At the PBE level, monoclinic SnGe2SiO8 (P2, No. 3) shows a B0 of 218 GPa.
According to PET-OMat-S (machine-learned potential), neutral Bi on the Sn site in rhombohedral SnBiSbTe4 (R3m, No. 160) (28-atom supercell, referenced to the pure elements) (remark: doubtful: it includes the strain energy of another functional's geometry) has an E_f of 0.5 eV.
According to MEAM (force field), orthorhombic Mn2Fe3 (Fmmm, No. 69) has a VRH shear modulus G of 71.98 GPa, a VRH Young's modulus of 187.7 GPa, a Voigt-Reuss-Hill Poisson ratio ν_VRH of 0.304, a longitudinal sound speed in the polycrystalline material of 5.752 km/s, a transverse acoustic velocity vT in polycrystalline form of 3.055 km/s and a θD from elastic constants of 444.6 K.
At the Tersoff (force field) level, SC16 GaAs (Pa-3, No. 205) shows an atomic volume of 20 Å³/atom. Experiment gives GaAs (F-43m) a volume of 22.59 Å³/atom (diffraction).
At the LDA level, trigonal Pd2In3 (P-3m1, No. 164) shows a D(E) averaged from about 0.2 eV below to about 0.2 eV above EF of 0.328 states/eV per atom.
At the rSCAN level, hexagonal BeTiB (P-6m2, No. 187) (remark: doubtful: it includes the strain energy of another functional's geometry) shows an enthalpy of formation of -0.6 eV per atom.
At the PET-MAD-S 1.6 (machine-learned potential) level, orthorhombic ScZr3Si4 (Imm2, No. 44) shows a B0 of 122 GPa.
At the rVV10 level, orthorhombic SnGeSe2 (Pmn2_1, No. 31) shows a unit cell dimension a of 4.085 Å, a unit-cell parameter b of 11.53 Å and a unit-cell edge length c of 4.578 Å.
According to r2SCAN+rVV10, a nanosheet of β-ZrI2 (layer number N = 1) has a cleaving energy of 0.2 J/m^2.
According to r2SCAN+D3(BJ)-ATM, monoclinic MoReS4 (C2/m, No. 12) has a D(E) averaged from about 0.4 eV below to about 0.4 eV above EF of 0.393 states/eV per atom.
At the PBEsol level, cubic FeCo (Pm-3m, No. 221) (remark: doubtful) shows a D(E) averaged from about 0.4 eV below to about 0.4 eV above EF of 0.740 states/eV per atom and an electron spin polarization in an energy window around EF of -56.41 %.
According to SevenNet-0 (machine-learned potential), a neutral H interstitial in Pt3S2Se4 (P-3m1) (36-atom cell, from the pure elements) (remark: doubtful: it includes the strain energy of another functional's geometry) has an E_f of 0.7 eV.
According to vdW-DF-cx, Ti substituting for Zr in HfZrVN3 (P3m1) (1 in 4) (remark: doubtful: it includes the strain energy of another functional's geometry) has a substitutional energy of -0.1 eV.
At the PW91 level, a B-for-N substitution in B1 ZrN (6.25% B substitution) shows a D(E) averaged from about 0.4 eV below to about 0.4 eV above EF of 0.318 states/eV per atom.
At the SevenNet-0 (machine-learned potential) level, a nanosheet of PdPtBr4 (remark: doubtful: it relaxed to a cell whose proportions differ from the given one's by over 8%) shows an enthalpy of formation of -0.4 eV per atom.
At the PBE0@PBE level, the (101) surface of Ca4SiGe (P4/mmm) (8.2 Å film) shows a theoretical lowest direct bandgap of 2.026 eV.